Simulation summary

Task: estimate the CAM-B3LYP result for monoclinic Pb7Bi4Se13 (space group C2/m) (geometry from r2SCAN plus rVV10 nonlocal correlation).
Answer: theoretical band gap 3.17 eV
As measured, Pb7Bi4Se13 (C2/m) has a band gap of 0.23 eV (diffuse reflectance).

Q: What does PBE+D3 give for tetragonal Na5Al3F14 (space group P4/mnc)?
A: The theoretical band gap is 6.72 eV.

Q: What does HSE06 hybrid DFT give for zircon-type YAsO4 (space group I4_1/amd) (structure from r2SCAN relaxation)?
A: The theoretical band gap is 6.12 eV.

Q: What does DD-r2SCANH with spin-orbit coupling give for monoclinic Tl2Hg3S4 (space group C2/c) (geometry from r2SCAN plus rVV10 nonlocal correlation)?
A: The theoretical band gap is 2.44 eV.
As measured, Tl2Hg3S4 (C2/c) has an optical gap of 2.05 eV (at an unstated temperature).

Task: estimate the B3LYP result for tetragonal Tl2CdSnSe4 (space group I-42m).
Answer: theoretical band gap 1.93 eV
In the lab, Tl2CdSnSe4 (I-42m) shows a band gap of 1.39 eV (optical).

Q: What does HSEsol give for NdTe2 (space group P4/nmm) (remark: 4f levels left out)?
A: The theoretical band gap is 0.00 eV.
In the lab, NdTe2 (P4/nmm) shows a band gap of 0.48 eV.

Task: estimate the G0W0 from PBE result for rhombohedral Cs4PbBr6 (geometry from r2SCAN plus rVV10 nonlocal correlation).
Answer: theoretical band gap 5.96 eV
In the lab, Cs4PbBr6 (R-3c) shows an optical gap of 3.6 eV (powder, 295 K, diffuse reflectance).

Q: What does HSEsol give for Magnéli phase V4O7?
A: The theoretical band gap is 1.94 eV.
In experiments on it, the band gap is 0.15 eV.

Q: What does HSE06 hybrid DFT give for orthorhombic Cs3Cu2I5 (space group Pnma) (geometry from r2SCAN plus rVV10 nonlocal correlation)?
A: The theoretical band gap is 3.82 eV.
In experiments on it, the optical gap is 4.25 eV (as the lowest-energy peak, at 10 K, by photoluminescence excitation spectroscopy, on a single crystal).

Q: What does G0W0 from PBE give for monoclinic LiSrBO3 (space group P2_1/c) (structure from r2SCAN relaxation)?
A: The theoretical band gap is 7.22 eV.
When LiSrBO3 (P21/c) is measured, the optical gap is 5.81 eV (powder, sol-gel phosphor host, Gd-doped samples studied, diffuse reflectance).

Task: estimate the r2SCANh result for Gd(NO3)(OH)2 (space group P21).
Answer: theoretical band gap 5.27 eV

Task: estimate the DD-r2SCANH with spin-orbit coupling result for sillenite Bi12TiO20 (structure from r2SCAN relaxation).
Answer: theoretical band gap 3.70 eV
When it is measured, the band gap is 3.1 eV (optical absorption edge).

Task: estimate the r2SCAN+D4 result for cubic MgCr2O4 (space group Fd-3m).
Answer: theoretical band gap 2.75 eV
When MgCr2O4 (Fd-3m) is measured, the optical gap is 1.95 eV (nanostructure, diffuse reflectance).

Task: estimate the HSE06, corrected for spin-orbit coupling result for orthorhombic K3SbS4.
Answer: theoretical band gap 3.43 eV

Task: estimate the vdW-DF2 result for rock-salt LaN (space group Fm-3m).
Answer: theoretical band gap 0.35 eV

Task: estimate the HSE06, corrected for spin-orbit coupling result for IrS2 (space group Pnma).
Answer: theoretical band gap 1.37 eV
When IrS2 (Pnma) is measured, the optical gap is 0.9 eV (300 K, direct).